Simulation summary

## La4Se3O4 [Amm2]
HSE06 results
calculated smallest valence-to-conduction band gap at the same k-point: 2.264 eV
measured: band gap = 1.89 eV (diffuse reflectance)

## HgZn3S3Se [P3m1]
WC results
calculated smallest valence-to-conduction band gap at the same k-point: 0.699 eV

## CsPbBiF6 [P312]
TASK results
calculated smallest valence-to-conduction band gap at the same k-point: 5.511 eV

## hexagonal diamond Si [P63/mmc], -1% biaxial strain in the (11-20) plane
HSE06 results
calculated smallest valence-to-conduction band gap at the same k-point: 1.564 eV
energy difference ΔE with respect to the unstrained lattice: 2.904 meV per atom
average in-plane stress (σ_xx + σ_yy)/2 (tensile > 0): -2.339 GPa
measured: unstrained Si (phase not stated): smallest direct gap = 3.4 eV (4.2 K, at Γ point)

## KLiPdCl6 [P312], -1.6% (11-20) biaxial strain
AM05 results
calculated smallest valence-to-conduction band gap at the same k-point: 1.514 eV

## Cs2OsO2Br4 [C2/m]
r2SCANh results
calculated smallest valence-to-conduction band gap at the same k-point: 2.898 eV

## Pb2ZnSSe2 [Imm2]
r2SCAN+SOC results
calculated smallest valence-to-conduction band gap at the same k-point: 1.528 eV

## Al5P2As3 [I-4m2], at 6 GPa
DD-r2SCANH results
calculated smallest valence-to-conduction band gap at the same k-point: 2.420 eV

## Ca5B3O9F [Cm], uniaxial strain ∥ [010]: +1.5%, transverse dimensions constant
HSE06 results
calculated smallest valence-to-conduction band gap at the same k-point: 5.988 eV

## lead tetroxide [Pbam]
AK13 results
calculated smallest valence-to-conduction band gap at the same k-point: 2.092 eV

## RuIn3 [P42/mnm], +1.6% [110] uniaxial strain
HISS results
calculated smallest valence-to-conduction band gap at the same k-point: 1.161 eV
energy difference ΔE with respect to the unstrained lattice: 2.612 meV per atom
longitudinal stress in uniaxial tension (+) or compression (−): 2.364 GPa

## CsSnGaCl6 [P312]
r2SCAN+SOC results
calculated smallest valence-to-conduction band gap at the same k-point: 3.271 eV

## Cs2TiBr5I [I4mm], +0.5% (110) biaxial strain
r2SCANh+SOC results
calculated smallest valence-to-conduction band gap at the same k-point: 1.917 eV
energy difference ΔE with respect to the unstrained lattice: 0.095 meV per atom
average in-plane stress (σ_xx + σ_yy)/2 (tensile > 0): 0.081 GPa

## Y3GaO6 [Cmc21], at a pressure of 12 GPa
HSE06 results
calculated smallest valence-to-conduction band gap at the same k-point: 5.864 eV
measured: Y3GaO6 (Cmc21) at ambient pressure: band gap = 5.49 eV (powder, UV-visible absorption)

## CsIn4Cl5 [I4/m]
HISS+SOC results
calculated smallest valence-to-conduction band gap at the same k-point: 3.129 eV

## ZnSnAsSb [R3m]
r2SCAN+D3(BJ) results
remark: doubtful: the gap is so narrow that the bands may be crossed or inverted
calculated smallest valence-to-conduction band gap at the same k-point: 0.372 eV

## NaSr2SbO [P4/mmm]
TASK results
calculated smallest valence-to-conduction band gap at the same k-point: 1.629 eV

## ordered Mg0.2Hg0.8Te [I-4m2]
HSE06 results
calculated smallest valence-to-conduction band gap at the same k-point: 0.454 eV

## ordered BeS0.5Se0.5 [I-42d], +1.6% [100] uniaxial strain
HSE06 results
calculated smallest valence-to-conduction band gap at the same k-point: 3.648 eV

## NaLiCdTiO4 [I-4], -3% biaxial strain in the (001) plane
M08-SO results
calculated smallest valence-to-conduction band gap at the same k-point: 7.658 eV

## Sr2HfS4 [I4/mmm]
PBE0 results
calculated smallest valence-to-conduction band gap at the same k-point: 2.280 eV

## B4PAsSb2 [R3m], -0.5% [11-20] uniaxial strain
r2SCAN results
calculated smallest valence-to-conduction band gap at the same k-point: 1.411 eV

## CsCuCdS2 [Cmme], on the lattice of CsCuCdSe2
LDA results
calculated smallest valence-to-conduction band gap at the same k-point: 1.775 eV

## strontium telluride [F-43m]
HSE06 results
calculated smallest valence-to-conduction band gap at the same k-point: 3.676 eV
measured: SrTe (Fm-3m): smallest direct gap = 3.6 eV (optical spectroscopy)